When NaVSe2O8 (C2/m) is calculated with PBE+U, the volume per atom is 14.4 Å³/atom.
When Cr4ZnGeC2 (P-6m2) is calculated with DFT (PBEsol), the volume per atom is 10.8 Å³/atom.
We ran rSCAN on RuTiTe (No. 216) and found that its volume per atom is 18.9 Å³/atom.
When PbTiBa2O6 (No. 123) is calculated with DFT (r2SCAN), the volume per atom is 14.3 Å³/atom.
We ran PET-OMat-S (machine-learned potential) on GeSi4C5 (No. 119) and found that its volume per atom is 10.8 Å³/atom.
In the lab, unstrained Cs2SnCl6 (Fm-3m) shows a volume of 30.97 Å³/atom (diffraction). When vacancy-ordered double perovskite cesium hexachlorostannate ((001) biaxial strain, ε = +2%) is calculated with DFT (PBEsol), the volume per atom is 31.8 Å³/atom.
We ran DFT (r2SCAN) on TaSi (Fm-3m) and found that its volume per atom is 16.9 Å³/atom.
Measurements on Sn2RbP3O12 (R-3) find a volume of 13.39 Å³/atom (293 K, diffraction). When NASICON-type Sn2RbP3O12 is calculated with DFT (PBEsol), the volume per atom is 13.5 Å³/atom.